- hexagonal Ca5ZnO6 in P-6m2, (0001) plane strained biaxially by -1.5%: DFT (r2SCAN) cell length a 3.889 angstrom, c lattice constant 14.11 angstrom, mass density 3.250 g/cm3, mean nearest-neighbor separation 2.216 angstrom, shortest Zn–X distance (X in the first shell) 2.166 angstrom, longest Zn bond length in the first coordination shell 2.245 angstrom
- orthorhombic Nd2Zn3Tl3 in Pmmm, (010) plane strained biaxially by -0.8%: DFT-PBE cell length a 4.481 angstrom, b 4.754 angstrom, c lattice constant 9.314 angstrom, mass density 9.187 g/cm3, mean nearest-neighbor separation 3.201 angstrom, shortest Zn–X distance (X in the first shell) 3.177 angstrom
- rhombohedral BaTiO3 in R3m, (0001) plane strained biaxially by -3%: DFT-PBE cell length a 5.576 angstrom, c lattice constant 7.163 angstrom, mass density 6.023 g/cm3, mean nearest-neighbor separation 2.061 angstrom, shortest O–X distance (X in the first shell) 1.878 angstrom, longest O bond length in the first coordination shell 1.878 angstrom [observed: unstrained BaTiO3 (R3m): a = 5.655, c = 6.953 Å (diffraction); unstrained BaTiO3 (tetragonal, P4mm): density 5.9988 g/cm³ (single crystal, 298 K)]
- FeB-type TiSi in Pnma, +2% strain applied along the [001] axis: DFT (r2SCAN) cell length a 6.479 angstrom, b 3.621 angstrom, c lattice constant 5.091 angstrom, mass density 4.224 g/cm3, mean nearest-neighbor separation 2.484 angstrom, shortest Si–X distance (X in the first shell) 2.396 angstrom [observed: TiSi (Pnma): a = 6.55, b = 3.64, c = 4.99 Å (published cell of synthetic TiSi, on the paper's own axes); unstrained TiSi (yeite, FeB type, Pnma): density 4.24 g/cm³ (single crystal, calculated from EBSD cell and empirical formula)]
- NbTi3C4 in Pmmm, +2.4% biaxial strain in the (001) plane: DFT-PBEsol cell length a 3.145 angstrom, b 4.440 angstrom, c lattice constant 6.056 angstrom, mass density 5.587 g/cm3, mean nearest-neighbor separation 2.176 angstrom, shortest Ti–X distance (X in the first shell) 2.167 angstrom
- hexagonal C3Sn3N8 in P-6, at a pressure of 10 GPa: DFT-PBE cell length a 7.474 angstrom, c lattice constant 2.902 angstrom, mass density 5.964 g/cm3, mean nearest-neighbor separation 1.630 angstrom, mean distance d_avg of the 4 nearest atoms from the C site 1.560 angstrom
- tetragonal Pb4SnS5 in I4/mmm, at a pressure of 4 GPa: DFT-PBE cell length a 4.134 angstrom, c lattice constant 29.23 angstrom, mass density 7.364 g/cm3, mean nearest-neighbor separation 2.898 angstrom, shortest Pb–X distance (X in the first shell) 2.909 angstrom, longest Pb bond length in the first coordination shell 2.979 angstrom
- tetragonal AgScSe2 in I4_1/amd, +1% strain applied along the [110] axis: DFT-PBE cell length a 5.496 angstrom, c lattice constant 12.03 angstrom, mass density 5.682 g/cm3, mean nearest-neighbor separation 2.717 angstrom, shortest Sc–X distance (X in the first shell) 2.701 angstrom, longest Sc bond length in the first coordination shell 2.765 angstrom [observed: unstrained AgScSe2 (orthorhombic, AgErSe2 type, P212121): density 5.33 g/cm³ (X-ray density)]
- BaMoS3 in P63/mmc, +1.6% biaxial strain in the (11-20) plane: DFT-PBEsol cell length a 6.703 angstrom, c lattice constant 5.848 angstrom, mass density 4.874 g/cm3, mean nearest-neighbor separation 2.601 angstrom, shortest S–X distance (X in the first shell) 2.428 angstrom, longest S bond length in the first coordination shell 2.437 angstrom
- monoclinic Mg3CdZn4O8 in Pm: DFT-PBEsol cell length a 5.660 angstrom, b 3.265 angstrom, c lattice constant 10.87 angstrom, mass density 4.825 g/cm3, mean nearest-neighbor separation 1.979 angstrom, angle between the a and c axes of the conventional cell 99.99 degrees
- trigonal GeSiCSn in P3m1, +2.4% strain applied along the [0001] axis: DFT-PBEsol cell length a 3.693 angstrom, c lattice constant 6.322 angstrom, mass density 5.146 g/cm3, mean nearest-neighbor separation 2.111 angstrom, shortest Sn–X distance (X in the first shell) 2.259 angstrom, longest Sn bond length in the first coordination shell 2.259 angstrom
- tetragonal Ag2CuAl in P4/mmm, at a pressure of 16 GPa: DFT-PBEsol cell length a 3.869 angstrom, c lattice constant 3.599 angstrom, mass density 9.443 g/cm3, mean nearest-neighbor separation 2.642 angstrom
- monoclinic HfCo2PdSi4 in Pm, (010) plane strained biaxially by -2.25%: DFT-PBE cell length a 5.865 angstrom, b 3.097 angstrom, c lattice constant 6.276 angstrom, mass density 7.720 g/cm3, mean nearest-neighbor separation 2.373 angstrom, shortest Si–X distance (X in the first shell) 2.272 angstrom
- tetragonal Ca2FeMoSb4 in P-4m2, at a pressure of 6 GPa: DFT-PBE cell length a 4.160 angstrom, c lattice constant 10.36 angstrom, mass density 6.662 g/cm3, mean nearest-neighbor separation 2.857 angstrom
- orthorhombic Ta3TiC4 in Pmmm, +1.5% strain applied along the [010] axis: DFT-PBE cell length a 3.137 angstrom, b 4.519 angstrom, c lattice constant 6.271 angstrom, mass density 11.93 g/cm3, mean nearest-neighbor separation 2.210 angstrom, shortest C–X distance (X in the first shell) 2.201 angstrom
- WMoSe2Te2 in P3m1, +1.5% uniaxial strain along [11-20]: rev-vdW-DF2 cell length a 3.423 angstrom, c lattice constant 13.55 angstrom, mass density 8.294 g/cm3, mean nearest-neighbor separation 2.610 angstrom, shortest W–X distance (X in the first shell) 2.559 angstrom, longest W bond length in the first coordination shell 2.732 angstrom